Task: estimate the r2SCAN meta-GGA result for Ba$_{5}$SnGe$_{2}$ (No. 140).
Answer: imaginary dielectric function ε$_{2}$ (interband only) at 3 eV 10 and imaginary dielectric function ε$_{2}$ (interband only) at 5 eV 5.3

Q: What does r2SCAN+rVV10 give for CsRbSe5 (Cm)?
A: The avg. Bader vol. (Cs) is 36.1 Å^3, the avg. Bader vol. (Rb) is 28.8 Å^3 and the avg. Bader vol. (Se) is 31.8 Å^3.

Q: What does HSE06 hybrid DFT give for Sr$_{2}$CuGaO$_{3}$S (No. 129)?
A: The calculated band gap is 2.06 eV.
Experimentally, Sr2CuGaO3S (P4/nmm) has a band gap of 2.43 eV (powder, diffuse reflectance).

Q: What does r2SCAN meta-GGA give for AgIn$_{4}$SnS$_{8}$ (No. 160)?
A: The absorption cross section per unit volume of a small sphere in water from 400 to 700 nm is 2.9 μm²/μm³ and the absorption cross section per unit volume of a small sphere in water from 700 to 1350 nm is 2.0 μm²/μm³.

Task: estimate the r2SCAN meta-GGA result for HfAu (No. 129).
Answer: plasma energy ħω_p 4.48 eV, rms Fermi velocity ⟨v_F²⟩^(1/2) 5.66 ×10⁵ m/s, product of resistivity and mean free path 14.8 ×10⁻¹⁶ Ω m², min. plasma freq. 3.71 eV, plasma frequency along the direction where it is highest 4.82 eV and ρ$_{0λ}$ along the best axis 12.5 ×10⁻¹⁶ Ω m²

Q: What does r2SCAN meta-GGA give for Ta$_{2}$W (No. 63)?
A: The number of 5d electrons per tantalum atom in filled states is 4.0, the occupied Ta 5d band centre relative to E$_{F}$ is -1.97 eV, the number of 5d electrons per tungsten atom in filled states is 5.0 and the occupied W 5d band centre relative to E$_{F}$ is -1.98 eV.

Q: What does HSE06 hybrid DFT give for K$_{2}$Pd(NO$_{3}$)$_{4}$ (No. 14)?
A: The calculated smallest direct gap is 4.13 eV and the calculated E$_{gap}$ with SO coupling is 4.10 eV.

Task: estimate the r2SCAN+rVV10 result for Ca$_{8}$Sb$_{5}$As (No. 82).
Answer: Ca-3d N(E$_{F}$) per eV per Ca atom 0.28, Sb-5s N(E$_{F}$) per eV per Sb atom 0.007, Sb-5p N(E$_{F}$) per eV per Sb atom 1.25, As-4s N(E$_{F}$) per eV per As atom 0.005 and As-4p N(E$_{F}$) per eV per As atom 0.54